Computed values

NbWMo (C2/m) was studied in SevenNet-0 (machine-learned potential), where its volume equals 16.7 Å³ per atom.
Lu₄NO₃ (Pm3̄m) was studied in GAM, where its energy of formation equals -1.86 eV per atom.
Within PET-OMat-S (machine-learned potential), Hf₂N₂Se (P6₃/mmc) is found to have an energy of formation of -1.73 eV per atom.
Within DFT (PBEsol), Ca2MgRhO6 (R-3) (on the lattice of Sr2MgRhO6) is found to have a net moment of 0.25 μB per atom.
WPdSi (Pnma) (on the lattice of TiPdSi) was studied in AM05, where its density of states within about 0.4 eV of the Fermi level equals 0.587 states/eV per atom.
Ba₂CaNbSe₆ (C2/m) was studied in SevenNet-0 (machine-learned potential) (remark: without LO-TO splitting), where its top optical phonon equals 218 cm⁻¹.
FeNbGe₂ (Pmmn) (parallel magnetic moments) was studied in DFT (PBEsol), where its largest spin moment on one atom equals 2.447 μB, its density of states within about 0.4 eV of the Fermi level equals 0.639 states/eV per atom and its spin polarisation near the Fermi level equals -31.06 %.
Within DFT (PBEsol), Sr₂CoB₂O₆ (C2/m) is found to have a shortest distance from B to its first shell of neighbours of 1.379 Å and a longest distance from B to its first shell of neighbours of 1.392 Å.
tungsten disulphide (WS₂) (P6̄m2) was studied in LAK, where its calculated band gap equals 1.36 eV. As measured, WS2 (P-6m2) has an optical gap of 2.01 eV (film, 1 layer, A exciton absorption peak).
Within r2SCAN meta-GGA, Bi₁₂HfO₂₀ (I23) is found to have a lattice constant a of 10.26 Å, a density of 9.252 g/cm³, a mean distance to the nearest neighbour of 2.081 Å, a shortest distance from Bi to its first shell of neighbours of 2.080 Å and a longest distance from Bi to its first shell of neighbours of 2.243 Å.
Hf₃In₂ (R3̄m) (external pressure of 2 GPa) was studied in DFT-LDA, where its calculated band gap equals 0.00 eV.
Within BEEF-vdW, Pt3Cu5 (I-4m2) is found to have a volume of 13.8 Å³ per atom.